Simulation summary

Crystal	Symmetry	System	lab value	Theory	Remark	Result
orthorhombic MnFe3Ni3Co intermetallic	Pmm2	P = 3 GPa	-	DFT-r2SCAN	-	magnetic moment per atom 2.00 μB/atom
monoclinic ordered PdGe0.5Si0.5	Pm	-	-	PET-OMat-S (machine-learned potential)	without LO-TO splitting	ω_max(Γ) 331 cm-1
monoclinic hafnium tantalum niobium nitride HfTa2Nb4N7	C2/m	-	-	DFT-r2SCAN	-	average volume per atom 11.1 Å³ per atom
bcc La	-	-	La (Fm-3m): volume 37.30 Å³/atom (diffraction)	PET-MAD-S 1.6 (machine-learned potential)	-	average volume per atom 34.8 Å³ per atom
hexagonal InBNAs	P-6m2	-	-	PBE+D4	without LO-TO splitting	ω_max(Γ) 719 cm-1
rhombohedral Mg2SnGeO6	R3	+2% (11-20) biaxial strain, out-of-plane dimension fixed	-	MACE-MPA-0 (machine-learned potential)	-	energy relative to the unstrained structure 10.29 meV per atom; average in-plane stress (σ_xx + σ_yy)/2 (tensile > 0) 7.345 GPa
HfZrTi2O8	C2/m	-	-	DFT-PBEsol	-	theoretical E_g (direct) 2.150 eV
InAlO3	Cc	+3% uniaxial strain along [010], other dimensions held	-	DFT-PBE	-	energy relative to the unstrained structure 5.382 meV per atom; tension-positive uniaxial stress 3.926 GPa
HfSSe	-	isolated sheet	-	DFT-PBE	doubtful: the result may have an error that comes from the set-up or the analysis	effective mass of electrons 0.63 m₀
hcp Ru	-	-	-	GFN1-xTB (tight binding)	without LO-TO splitting	ω_max(Γ) 197 cm-1
tetragonal MnFePt6 intermetallic	P4/mmm	(100) in-plane biaxial strain of -1.6%	-	SCAN	-	magnetic moment per atom 1.15 μB/atom
orthorhombic NbWCN	Pmma	-4.5% (001) biaxial strain, out-of-plane dimension fixed	-	DFT-r2SCAN	-	mean distance to the closest neighbouring atom 2.117 Å; minimum first-shell distance around W 2.108 Å; longest W–neighbour distance in the first coordination sphere 2.146 Å
ZrPtS2Se2	-	sheet, +0.8% biaxial strain in its plane	-	HSE06@PBE	doubtful	valence band maximum below the vacuum level 6.33 eV
orthorhombic iron titanium manganese oxide Fe4TiMnO8	Imm2	-	-	DFT-r2SCAN	-	magnetic moment per atom 0.30 μB/atom
orthorhombic VMo3Ge4Si4	Imm2	(001) in-plane biaxial strain of +2.4%	-	DFT-PBE	-	longest Si–neighbour distance in the first coordination sphere 2.780 Å; out-of-plane strain normal to (001) -0.975 %
monoclinic hafnium zirconium titanium nitride Hf2ZrTiN4	P2/m	(001) in-plane biaxial strain of +1%	-	DFT-PBE	-	longest N–neighbour distance in the first coordination sphere 2.284 Å; out-of-plane strain normal to (001) -0.777 %
monoclinic zirconium platinum silicide ZrPt3Si4	Pm	(001) in-plane biaxial strain of -3%	-	SevenNet-l3i5 (machine-learned potential)	-	average volume per atom 16.0 Å³ per atom
orthorhombic zinc palladium oxide ZnPdO2	Pmna	-	-	DFT-PBE	-	polycrystalline transverse sound velocity 2.255 km/s; elastic Debye temperature θ_D 326.3 K
tetragonal ordered Sn0.75Ge0.25	P-4m2	(001) in-plane biaxial strain of -2.4%	-	GFN1-xTB (tight binding)	-	wavenumber of the lowest-lying optical phonon at the Brillouin zone centre (negative if imaginary) 12.45 cm-1
trigonal LiBSe2	P3m1	(0001) in-plane biaxial strain of +1.5%	-	DFT (LDA)	-	out-of-plane strain normal to (0001) -0.597 %
trigonal lanthanum yttrium oxide LaYO3	P3m1	(10-10) in-plane biaxial strain of -1.5%	-	DFT-r2SCAN	-	energy relative to the unstrained structure 2.328 meV per atom; average in-plane stress (σ_xx + σ_yy)/2 (tensile > 0) -1.580 GPa
In2GaAs3	Cc	-	-	DFT-PBE	-	lattice parameter a 7.389 Å; lattice parameter b 12.82 Å; lattice parameter c 7.379 Å; volumetric mass density 5.276 g/cm³; mean distance to the closest neighbouring atom 2.559 Å; cell angle beta (conventional cell) 109.3 deg
monoclinic HfTiW2N4O4	Cm	using the HfZrW2N4O4 cell parameters	-	PW91	-	theoretical band gap 1.11 eV
RbAlSiO4	P63	+3% uniaxial strain along [11-20], other dimensions held	-	PET-OMAD-S+D3(BJ) (machine-learned potential)	-	energy relative to the unstrained structure 3.986 meV per atom; tension-positive uniaxial stress 2.884 GPa
rhombohedral PbHgSeTe	R3m	-	-	SevenNet-0 (machine-learned potential)	-	formation energy per atom -0.30 eV/atom
tetragonal ruthenium cobalt palladium silicide RuCoPdSi6	I4mm	-	-	PET-OMat-S (machine-learned potential)	-	bulk modulus K 144 GPa
monoclinic NiAgCu2 intermetallic	P2	(001) in-plane biaxial strain of +4.5%	-	EAM (force field)	-	energy relative to the unstrained structure 24.64 meV per atom; average in-plane stress (σ_xx + σ_yy)/2 (tensile > 0) 5.898 GPa
cubic Laves phase LaAl2	Fd-3m	at 1.5 GPa	LaAl2 (Fd-3m) at ambient pressure: band gap 0 eV (a metal, no gap)	revPBE	-	theoretical band gap 0.00 eV
trigonal hafnium titanium platinum selenide HfTiPtSe6	P3m1	(0001) in-plane biaxial strain of +3%	-	PBE+D3(BJ)	-	out-of-plane strain normal to (0001) -2.142 %
tetragonal titanium niobium oxide TiNbO4	P-4m2	-	-	SCAN	-	average DOS within approximately ±0.2 eV of the Fermi level 0.588 states/eV per atom; degree of spin polarisation around E_F 98.09 %; highest spin moment of any atom 0.517 μ_B
zinc-blende Si0.5Ge0.5	-	-	-	GFN1-xTB (tight binding)	-	average volume per atom 23.1 Å³ per atom
tetragonal Sr2MgWO6	-	-	-	DFT-PBEsol	doubtful	hole eff. mass (directional harmonic avg.) 1.951 m₀